DFT results

Within DFT (PBEsol), Ga4NAs2Sb (space group I-42m, No. 121) is found to have a G_Hill of 46.11 GPa, a Young's modulus E in the Hill approximation of 116.3 GPa, a C11 of 124.8 GPa, a C12 of 58.49 GPa and a C13 of 61.47 GPa.
Ca2Ga4Se5S3 (space group P1) was studied in PET-MAD-S 1.6 (machine-learned potential), where its G_Hill equals 21.17 GPa, its Young's modulus E in the Hill approximation equals 53.64 GPa, its highest Gamma-point phonon wavenumber of the calculated cell equals 367.0 1/cm, its CaGa2S4–CaGa2Se4 mixing energy (Cccm endmembers as reference) equals 7.131 meV per atom, its Poisson's ratio (Hill) equals 0.267 and its polycrystalline longitudinal elastic wave velocity vl equals 4.001 km s⁻¹.
Within DFT (PBEsol), CsO3Cl (space group R3m, No. 160) is found to have a G_Hill of 8.65 GPa, a Young's modulus E in the Hill approximation of 22.01 GPa, a C11 of 34.35 GPa, a C12 of 12.63 GPa and a C13 of 10.41 GPa.
Within PET-MAD-S 1.6 (machine-learned potential), KLiHgS2 (space group I-4m2) is found to have a G_Hill of 9.49 GPa, a Young's modulus E in the Hill approximation of 25.46 GPa, a C11 of 63.88 GPa, a C12 of 6.85 GPa, a C13 of 13.18 GPa and a C33 of 47.53 GPa.
Within PET-MAD-S 1.6 (machine-learned potential), Mg2AsN3 (space group Cmc21) is found to have a G_Hill of 77.42 GPa, a Young's modulus E in the Hill approximation of 195.0 GPa, a Poisson's ratio (Hill) of 0.259, a polycrystalline longitudinal elastic wave velocity vl of 7.895 km s⁻¹, a transverse elastic wave velocity in the polycrystal of 4.502 km s⁻¹ and a Debye temperature from elastic constants of 650.8 K.
CuInSn (space group P4/nmm, No. 129) was studied in PET-OMat-S (machine-learned potential), where its G_Hill equals 19.38 GPa, its Young's modulus E in the Hill approximation equals 52.18 GPa, its C11 equals 82.39 GPa, its C12 equals 50.23 GPa, its C13 equals 38.54 GPa and its C33 equals 89.70 GPa.
Hf2In (space group P63/mmc) was studied in PET-OMAD-S (machine-learned potential), where its G_Hill equals 50.82 GPa, its Young's modulus E in the Hill approximation equals 131.8 GPa, its C11 equals 185.2 GPa, its C12 equals 98.72 GPa, its C13 equals 45.72 GPa and its C33 equals 223.8 GPa.
Sr2MoWO8 (space group I-4) was studied in PET-OMat-S (machine-learned potential), where its G_Hill equals 28.92 GPa, its Young's modulus E in the Hill approximation equals 75.21 GPa, its highest Gamma-point phonon wavenumber of the calculated cell equals 865.9 1/cm, its SrWO4–SrMoO4 mixing energy (I41/a endmembers as reference) equals 0.501 meV per atom, its Poisson's ratio (Hill) equals 0.300 and its polycrystalline longitudinal elastic wave velocity vl equals 4.376 km s⁻¹.
Within PET-OMAD-S (machine-learned potential), La2Zr2O7 (space group C2/m) is found to have a G_Hill of 22.98 GPa, a Young's modulus E in the Hill approximation of 63.94 GPa, a Poisson's ratio (Hill) of 0.391, a polycrystalline longitudinal elastic wave velocity vl of 5.231 km s⁻¹, a transverse elastic wave velocity in the polycrystal of 2.211 km s⁻¹ and a Debye temperature from elastic constants of 282.0 K. Measurements on La2Zr2O7 (Fd-3m) find a Young's modulus of 239 GPa (powder), a Poisson's ratio of 0.28, a longitudinal speed of sound of 6.371 km/s (polycrystal, 98.75% dense, ultrasonic reflection) and a transverse speed of sound of 3.72 km/s (polycrystal, 98.75% dense, ultrasonic reflection). Measurements on La2Zr2O7 (pyrochlore, Fd-3m) find a shear modulus of 94.2 GPa (ceramic, 298 K, fully dense value, ultrasonic pulse-echo).
Within PET-OMat-S (machine-learned potential), Au6MgAl (space group Fm-3m, No. 225) is found to have a G_Hill of 15.65 GPa, a Young's modulus E in the Hill approximation of 45.03 GPa, a C11 of 135.5 GPa, a C12 of 115.3 GPa, a C44 of 21.04 GPa and a Poisson's ratio (Hill) of 0.439.
Y2PtAu (space group P4/mmm) was studied in HSE06 hybrid DFT, where its G_Hill equals 38.43 GPa, its Young's modulus E in the Hill approximation equals 102.4 GPa, its C11 equals 165.8 GPa, its C12 equals 67.80 GPa, its C13 equals 75.61 GPa and its C33 equals 147.8 GPa.
Within PET-MAD-S 1.6 (machine-learned potential), SnPb4Se2Te3 (space group R3m, No. 160) is found to have a G_Hill of 20.97 GPa, a Young's modulus E in the Hill approximation of 53.78 GPa, a Poisson's ratio (Hill) of 0.282, a polycrystalline longitudinal elastic wave velocity vl of 3.010 km s⁻¹, a transverse elastic wave velocity in the polycrystal of 1.659 km s⁻¹ and a Debye temperature from elastic constants of 172.6 K.
Within PET-OMat-S (machine-learned potential), HfSn2GeO8 (space group Cmm2, No. 35) is found to have a G_Hill of 91.35 GPa, a Young's modulus E in the Hill approximation of 235.7 GPa, a Poisson's ratio (Hill) of 0.290, a polycrystalline longitudinal elastic wave velocity vl of 6.569 km s⁻¹, a transverse elastic wave velocity in the polycrystal of 3.572 km s⁻¹ and a Debye temperature from elastic constants of 519.4 K.
Within PET-OMAD-S (machine-learned potential), CaIr2SiPb (space group I4mm) is found to have a G_Hill of 47.51 GPa, a Young's modulus E in the Hill approximation of 123.0 GPa, a C11 of 175.0 GPa, a C12 of 83.39 GPa, a C13 of 68.41 GPa and a C33 of 125.9 GPa.
Within DFT (PBEsol), In2VAsO8 (space group Amm2, No. 38) is found to have a G_Hill of 40.66 GPa, a Young's modulus E in the Hill approximation of 103.9 GPa, a highest Gamma-point phonon wavenumber of the calculated cell of 922.4 1/cm, an InVO4–InAsO4 mixing energy (Cmcm endmembers as reference) of 1.954 meV per atom, a Poisson's ratio (Hill) of 0.277 and a polycrystalline longitudinal elastic wave velocity vl of 5.146 km s⁻¹.
Within PET-OMat-S (machine-learned potential), In7P5As2 (space group R3m) is found to have a G_Hill of 29.34 GPa, a Young's modulus E in the Hill approximation of 74.69 GPa, a C11 of 100.2 GPa, a C12 of 35.37 GPa, a C13 of 28.67 GPa and a C33 of 107.7 GPa.